DFT results

* rutile WO<sub>2</sub> (P4<sub>2</sub>/mnm): HSEsol+SOC density of states within about 0.2 eV of the Fermi level 0.167 states/eV per atom
* AsNS<sub>2</sub>F<sub>6</sub> (C2/m): rVV10 (remark: without LO-TO splitting) top optical phonon 1469 cm⁻¹
* BaSrBiF (P4/nmm): PBEsol (remark: doubtful) static permittivity 20.2
* BSe (P6<sub>3</sub>mc): HSE06 (remark: doubtful: it includes the strain energy of another functional's geometry) energy relative to the R-3m structure 991.0 meV/atom
* Al<sub>2</sub>In<sub>2</sub>P<sub>3</sub>Sb (Pmm2): HSE06 volume 24.9 Å³ per atom
* ScGaAl2N4 (P3m1): mBEEF energy of formation -1.34 eV per atom
* MoPd<sub>4</sub> (R-3m), +0.75% biaxial strain in the (0001) plane: PBEsol lowest optical phonon at the zone centre (negative if imaginary) 58.96 cm⁻¹
* FeCo<sub>2</sub>Ga (Fm-3m): optB86b-vdW net moment 1.25 μB per atom [observed: saturation moment per atom = 1.292 μB]
* TaNi (P4/nmm): HISS elastic constant C13 179.7 GPa, elastic constant C33 374.4 GPa, elastic constant C44 120.4 GPa, Poisson's ratio (Hill average) 0.307, longitudinal speed of sound in a polycrystal 5.231 km/s, transverse speed of sound in a polycrystal 2.760 km/s
* AgCdSeF (P4/nmm), on the lattice of AgPbSeF: HSE06 density of states within about 0.2 eV of the Fermi level 0.130 states/eV per atom
* Ga2AlTe3 (C2/m), +2.4% uniaxial strain along [010]: r2SCAN+D3(BJ) volume 31.2 Å³ per atom
* InSb-IV (Cmcm), +1.2% uniaxial strain along [100]: HSE06 calculated band gap 0.00 eV [observed: unstrained InSb (ZnS type, F-43m): band gap = 0.17 eV (298 K)]
* BaTiF6 (R-3m), +2.4% uniaxial strain along [11-20]: B3PW91 calculated band gap 6.86 eV
* NbCuAl (P4/nmm): r2SCAN-L density of states within about 0.2 eV of the Fermi level 0.558 states/eV per atom
* TlBiSe<sub>2</sub> (R3m): PBEsol energy of formation -0.41 eV per atom
* Ag<sub>2</sub>In<sub>2</sub>TeSe<sub>3</sub> (C2): HSE06 energy of formation -0.51 eV per atom
* Mg<sub>2</sub>Zn<sub>3</sub>SSe<sub>4</sub> (R3m), +0.8% biaxial strain in the (10-10) plane: PBE0 calculated band gap 3.21 eV
* Zr4N3 (Cmmm), on the lattice of Ti4N3: r2SCAN density of states within about 0.2 eV of the Fermi level 0.355 states/eV per atom
* RuPtAgAl<sub>3</sub> (Amm2), on the lattice of RuPtCuAl3: PBEsol resistivity at 300 K 31.2 μΩ cm
* Rb<sub>2</sub>MgCl<sub>2</sub>Br<sub>2</sub> (I4/mmm): LDA+U mean electron mass 0.35 electron masses
* Rb<sub>2</sub>K<sub>2</sub>BeAsP (R3m): r2SCAN lowest optical phonon at the zone centre (negative if imaginary) 37.30 cm⁻¹, mean electronic relative permittivity 4.116, long-wavelength refractive index (mean over directions) 2.029
* Nb2Ru5Ir (Amm2): LDA density of states within about 0.2 eV of the Fermi level 1.289 states/eV per atom
* SnHfSiGeO<sub>7</sub> (P1), -1.2% uniaxial strain along [001]: r2SCAN (remark: without LO-TO splitting) top optical phonon 952 cm⁻¹
* SnTiO3 (P21/m), +1.2% biaxial strain in the (010) plane: rVV10 lowest optical phonon at the zone centre (negative if imaginary) 51.45 cm⁻¹